DFT results

| Crystal | Space group | experimental value | Theory | Formation energy per atom [eV atom⁻¹] |
|---|---|---|---|---|
| Ta5Os2Cu | I4/mmm | - | DFT-PBE | -0.18 |
| ordered BaFe$_{2}$As$_{0.5}$P$_{1.5}$ | Amm2, orthorhombic | - | DFT (r2SCAN) | -0.78 |
| BaPtTe | P2$_{1}$3, cubic | - | DFT (r2SCAN) | -1.15 |
| INa$_{6}$SSb | F$\bar{4}$3m, cubic | - | r2SCAN+rVV10 | -0.78 |
| Rb2ZnO2 | Ibam | - | DFT (r2SCAN) | -1.42 |
| Pb$_{2}$Ta | I4/mmm, tetragonal | - | DFT (r2SCAN) | 0.80 |
| BaSrCu2As2 | P-3m1 | - | DFT (r2SCAN) | -0.92 |
| In$_{2}$O$_{7}$Pt$_{2}$ | Fd$\bar{3}$m, cubic | - | DFT (r2SCAN) | -1.29 |
| BiCs$_{3}$F$_{6}$ | Fm$\bar{3}$m, cubic | - | DFT-PBE | -2.62 |
| As$_{3}$OPS$_{5}$ | Cm, monoclinic | - | r2SCAN+D4 | -0.42 |
| TbMnC2 | Amm2 | - | DFT (r2SCAN) | -0.37 |
| LiMoO$_{2}$ | I4$_{1}$/amd, tetragonal | - | r2SCAN+U | -2.06 |
| BeEuP | P$\bar{6}$m2, hexagonal | - | DFT (r2SCAN) | -0.96 |
| SrAlSi | P-6m2 | - | DFT-PBE | -0.40 |
| AgCl$_{2}$Cs | I4/mcm, tetragonal | - | r2SCAN+rVV10 | -1.48 |
| H$_{2}$MgO$_{4}$Ti | P2$_{1}$/c, monoclinic | - | r2SCAN+D3 | -2.43 |
| BeHfSi | P6$_{3}$/mmc, hexagonal | - | DFT (r2SCAN) | -0.68 |
| Cr3TeBr7 | P3m1 | - | r2SCAN+U | -0.90 |
| MnZnGa | I4mm | - | DFT (r2SCAN) | -0.07 |
| CaO$_{4}$S | P2$_{1}$3, cubic | CaO4S (Cmcm): formation enthalpy -1434 kJ/mol (high-temperature oxide melt solution calorimetry) | DFT (r2SCAN) | -2.27 |
| CoLaO$_{3}$ | R3m, rhombohedral | CoLaO3 (R-3c): formation enthalpy -1232 kJ/mol, or -2.554 eV/atom (powder, 298.15 K, acid solution calorimetry) | r2SCAN+U | -2.30 |
| cubic perovskite Br$_{3}$PbRb | - | - | DFT (r2SCAN) | -1.41 |
| Al$_{2}$BeO$_{4}$ | P$\bar{4}$, tetragonal | Al2BeO4 (Pnma): formation enthalpy -3.407 eV/atom (298 K, Kubaschewski's thermochemical tables) | DFT-PBE | -2.79 |
| K$_{4}$O$_{12}$Te$_{3}$Zn | R$\bar{3}$m, rhombohedral | - | DFT (r2SCAN) | -1.44 |
| AgBa$_{2}$FeS$_{4}$ | P2$_{1}$/m, monoclinic | - | r2SCAN+rVV10 | -1.48 |
| CLa$_{2}$Li$_{2}$S$_{2}$ | R$\bar{3}$m, rhombohedral | - | DFT-PBE | -1.19 |
| In$_{3}$La | Pm$\bar{3}$m, cubic | formation enthalpy -49.94 kcal/mol, or -0.5414 eV/atom (AuCu3 type, 298 K, DTA) | DFT (r2SCAN) | -0.59 |
| Ar$_{2}$F$_{6}$NaSb | Fm$\bar{3}$m, cubic | - | DFT (r2SCAN) | -2.15 |
| IrO$_{6}$Sc$_{2}$ | P$\bar{3}$1m, trigonal | - | DFT (r2SCAN) | -2.32 |
| FInPdSr | P4/nmm, tetragonal | - | DFT (r2SCAN) | -1.91 |
| IrScSi | P$\bar{6}$2m, hexagonal | - | DFT (r2SCAN) | -1.18 |
| AgI$_{4}$Na$_{2}$ | P$\bar{1}$, triclinic | - | DFT (r2SCAN) | -0.93 |